Simulation summary

[PET-OMat-S (machine-learned potential)] LaYCu2 (Fm-3m): mean atomic volume = 22.7 A^3/atom
[r²SCAN+D3(BJ)-ATM] Ga4B3P7 (R3m): mean atomic volume = 16.3 A^3/atom
[DFT (r2SCAN)] SrCaI4 (Cmmm): mean atomic volume = 45.9 A^3/atom
[DFT (PBEsol)] Hf4ZnGeC2 (P-6m2): mean atomic volume = 15.8 A^3/atom
[DFT (r2SCAN)] ordered Sn0.25Si0.25Ge0.5 (P3m1): mean atomic volume = 24.9 A^3/atom
[r²SCAN+D3(BJ)] Ta2Se (P4/nmm), -1.6% uniaxial strain along [110]: mean atomic volume = 18.6 A^3/atom; vs experiment: unstrained Ta2Se (P4/nmm): volume 18.67 Å³/atom (diffraction)
[DFT (PBEsol)] PdZnAs (F-43m): mean atomic volume = 17.1 A^3/atom
[SevenNet-0 (machine-learned potential)] IrSbP (P21/c), +1.5% biaxial strain in the (001) plane: mean atomic volume = 19.4 A^3/atom
[DFT (r2SCAN)] ordered In0.25Al0.75P (I-42m): mean atomic volume = 21.6 A^3/atom
[hybrid DFT (HSE06)] ordered Sn0.875Si0.125 (R3m), -0.75% biaxial strain in the (11-20) plane: mean atomic volume = 32.8 A^3/atom
[PET-OMat-S (machine-learned potential)] ordered Hg0.25Cd0.75O (Pmmm), -1.5% uniaxial strain along [010]: mean atomic volume = 14.0 A^3/atom
[PET-MAD-S 1.6 (machine-learned potential)] V2SiMoC4 (P3m1), -1.5% biaxial strain in the (0001) plane: mean atomic volume = 11.2 A^3/atom
[optPBE-vdW] LaRhGe (P-6m2): mean atomic volume = 22.6 A^3/atom
[SevenNet-0+D3(BJ) (machine-learned potential)] ZrSb2O6F2 (P-3m1): mean atomic volume = 14.8 A^3/atom
[DFT (PBEsol)] scrutinyite (PbO2): mean atomic volume = 13.7 A^3/atom; vs experiment: volume 13.49 Å³/atom (diffraction)
[rigid-ion Morse (force field)] Gd2Si2O7 (C2/m), at 5 GPa: mean atomic volume = 13.1 A^3/atom; vs experiment: Gd2Si2O7 (P-1) at ambient pressure: volume 12.29 Å³/atom (diffraction)